Crystal	Space group	Case	Functional	Remark	Result	measured
(3 1 1)-oriented TlTe surface	Fm3̄m	-	DFT (PBE)	-	γ_surf 0.20 J m-2	-
PbZn₄Cl₁₂	P312	-	G0W0 from r2SCAN	-	computed Eg (G0W0) 3.54 eV	-
(202̄1)-oriented MoB₂P₄ surface	P6₃mc	-	DFT (r2SCAN)	may be polar	γ_surf 2.12 J m-2	-
rock-salt NaF	Fm-3m	-	TASK	-	computed electronic band gap 10.53 eV	band gap = 11.5 eV (approximate)
HfO2: monoclinic HfO2 with 1 Ag, 1 C, 1 O and 1 H added, in charge state +2, structure 830534	-	-	our DFT code (PBEsol)	-	ΔE vs. initial structure -6.72 eV	-
Sr₂CoNbO₆	Fm3̄m	-	DFT (r2SCAN)	-	volume per atom 11.7 Å³ per atom	-
RbLuSe₂	P6₃/mmc	-	the study of doping limits (r2SCAN+rVV10, against HSE06's band edges)	-	p-type doping limit relative to the valence band maximum -0.61 eV; n-type pinning energy below the CBM -0.71 eV	-
NdNiBi	F4̄3m	-	DFT (r2SCAN)	-	mass per unit volume 9.54 g cm⁻³; ΔE vs. competing phases 64 meV atom⁻¹	-
LiPd	P-6m2	(0001) surface	DFT (PBE)	-	vacuum work function 2.57 eV	-
chalcopyrite ZnSiAs₂	I4̄2d	-	HSE06+D3	-	computed electronic band gap 1.70 eV	band gap = 1.74 eV (experimental pseudodirect gap quoted from Landolt-Börnstein)
(0001)-oriented K₂PbCl₆ surface	P3̄1m	-	r2SCAN+rVV10	-	ionization potential (IP) 8.23 eV	-
(1 1 0)-oriented TiV₂C surface	P4/nmm	-	r2SCAN+rVV10	-	γ_surf 2.59 J m-2	-
SnS–SnSe alloy (10% SnSe) doped with Na to 10^18.5 cm⁻³ and grown at 300 °C at anion share 0.85	-	-	VASP (PBEsol with hybrid band edges)	an upper limit	log10 of the compensating charge density in cm⁻³ 12	-
Ac₂PbTe	R3̄m	-	DFT (r2SCAN)	-	net magnetization 0.00 μ_B/atom	-
Ti₃Pt₂Bi₂	I4/mmm	-	r2SCAN+rVV10	-	net magnetization 0.00 μ_B/atom	-
CsK₂BN₂	I4/mmm	-	r2SCAN+rVV10	-	net magnetization 0.00 μ_B/atom	-
LiCu3SiS4	Pnma	-	hybrid DFT (HSE06)	-	computed electronic band gap 2.85 eV	-
CaPdCd	Pnma	-	DFT (r2SCAN)	-	volume per atom 22.3 Å³ per atom	-
Mo(100)|ZnO|MnO	-	-	VASP (PBE+U)	-	electron work function 2.79 eV; ordering energy E_order 12.0 meV; stress in the film -0.724 N/m; interface separation work (W_sep) 3.03 J m-2	-
LaPdSn	Pnma	-	DFT (PBEsol)	-	formation energy from the elements -0.93 eV per atom	-
KLa2H2S2	R-3m	(10-17) surface	DFT (r2SCAN)	-	γ_surf 0.56 J m-2	-
Cu₈Sn₂S₉	P1	-	DFT (PBEsol)	-	volume per atom 18.3 Å³ per atom	-
LaIr	Cmcm	-	r2SCAN+rVV10	-	formation energy from the elements -0.70 eV per atom	-
cubic CaSiO3 perovskite	Pm-3m	-	DFT (r2SCAN)	-	self-trapped hole (STH) binding energy 0.22 eV; hole polaron level above the VBM 1.29 eV	-